DFT-r2SCAN run on Nb₇Ge in I4/mmm, uniaxial [110] strain of -3% finished: volume = 17.6 Å³/atom
HSE12s run on Pd₂SrAsP₃ in Imm2, biaxial ε_∥ = -0.8%, (010) plane finished: volume = 19.9 Å³/atom
DFT-HSE06 run on Ag₄CaSrGe₂S₈ in P222 finished: volume = 22.4 Å³/atom
SevenNet-0 (machine-learned potential) run on Na2AlH5 in P4/mmm finished: volume = 12.0 Å³/atom
DFT-PBEsol run on RhCo5Ni4 in P3m1, -2.25% biaxial strain in the (0001) plane finished: volume = 10.5 Å³/atom
rVV10 run on AlB2-type chromium diboride, uniaxial [0001] strain of -0.5% finished: volume = 7.7 Å³/atom [measured: unstrained CrB2 (P6/mmm): volume 7.82 Å³/atom (diffraction)]
DFT-PBEsol run on AlCu₉NiIr in P3m1 finished: volume = 11.8 Å³/atom
r²SCAN+rVV10 run on Sc₂C (discandium carbide) in P3̄m1, biaxial ε_∥ = -1.5%, (0001) plane finished: volume = 17.4 Å³/atom
r²SCAN+D3(BJ) run on WTa₂S₂Se₄ in P3m1 finished: volume = 21.3 Å³/atom
HSE03 run on Mn₄HfTi in P3̄m1 finished: volume = 12.9 Å³/atom
DFT-r2SCAN run on Sn₄CuAg₂Ni in C2/m finished: volume = 20.3 Å³/atom
rVV10 run on C8H12O4 in P-1 finished: volume = 7.9 Å³/atom [measured: volume 8.54 Å³/atom (298 K, diffraction)]